First-principles data

CH₄ (I4̄3m, No. 217) (at 1 GPa) was studied in rVV10 (remark: without LO-TO splitting), where its highest zone-center phonon frequency equals 3081 cm-1. Within HSE06, Sr₃OS₂ (P3̄m1, No. 164) is found to have a volume of 23.7 Å³/atom. AlTi (Cmme) was studied in mBEEF, where its density of states within about 0.2 eV of the Fermi level equals 0.936 states/eV per atom and its mean Fermi velocity equals 2.510 10⁵ m/s. Within HISS, HgYCsBr₆ (P312, No. 149) (at 3 GPa) is found to have a computed smallest direct gap of 3.521 eV. PdSiS₃ (C2/m, No. 12) was studied in rVV10, where its volume equals 21.2 Å³/atom. TiZrAl₄O₁₀ (Amm2, No. 38) was studied in PBEsol, where its lowest optical phonon at the zone centre (negative if imaginary) equals 117.5 cm⁻¹, its mean electronic relative permittivity equals 3.926 and its long-wavelength refractive index (mean over directions) equals 1.981. Within PET-OMAD-S (machine-learned potential), In₂Pt₂CdAl (P4̄m2, No. 115) is found to have a formation energy of -0.47 eV/atom. Experimentally, ZnSiO3 (C2/c) has a volume of 11.05 Å³/atom (diffraction). ilmenite-type ZnSiO₃ was studied in r²SCAN, where its volume equals 9.0 Å³/atom.